Simulation summary

K$_{2}$Ca$_{2}$SbBi [P4mm, No. 99] | DFT (LDA) | volume: 36.7 Å³/atom
BaMgO$_{2}$ [P4/nmm, No. 129] | DFT-r2SCAN | volume: 15.0 Å³/atom
Ta$_{5}$WNb$_{6}$ [Immm, No. 71] | DFT-HSE06 | volume: 17.8 Å³/atom
Mo$_{3}$MnIr$_{4}$ [Cmmm, No. 65] | PET-OMat-S (machine-learned potential) | volume: 14.5 Å³/atom
WIr$_{2}$Co [I4/mmm, No. 139] | DFT-r2SCAN | volume: 13.8 Å³/atom
Sb2Ga2Se3Te3 [P2/m] | r2SCAN+D3(BJ) | volume: 27.3 Å³/atom
C$_{10}$H$_{24}$Cu$_{2}$N$_{4}$O$_{8}$ [P$\bar{1}$, No. 2], 2 GPa | rVV10 (remark: not the ground state; doubtful) | volume: 7.8 Å³/atom [lab value: C10H24Cu2N4O8 (P-1) at ambient pressure: volume = 8.57 Å³/atom (123 K, diffraction)]
Ta2RuCo [P4/mmm], at 8 GPa | SevenNet-l3i5 (machine-learned potential) | volume: 14.7 Å³/atom
VNi2Al [P4/mmm], +1% biaxial strain in the (001) plane | HISS | volume: 11.6 Å³/atom
Ga$_{4}$AlSb$_{5}$ [Cm, No. 8] | PET-MAD-S 1.6 (machine-learned potential) | volume: 29.0 Å³/atom
HfTi$_{3}$Se$_{8}$ [C2/m, No. 12] | PET-MAD-S 1.6 (machine-learned potential) | volume: 22.8 Å³/atom
Ga$_{4}$GeSb$_{2}$Te [Cm, No. 8] | DFT-PBEsol | volume: 27.7 Å³/atom
SnTiO3 [R-3c] | DFT-r2SCAN | volume: 12.0 Å³/atom
BaCrS$_{2}$ [P4/nmm, No. 129], (001) in-plane biaxial strain of +3% | DFT (LDA) | volume: 23.3 Å³/atom
CoAgInBi [Pmn2$_{1}$, No. 31], under uniaxial strain of -0.75% in the [100] direction | DFT-r2SCAN | volume: 20.5 Å³/atom
Zr$_{6}$GaP$_{2}$ [P$\bar{6}$2m, No. 189], (0001) in-plane biaxial strain of -1.5% | r2SCAN+D3(BJ)-ATM+SOC | volume: 18.8 Å³/atom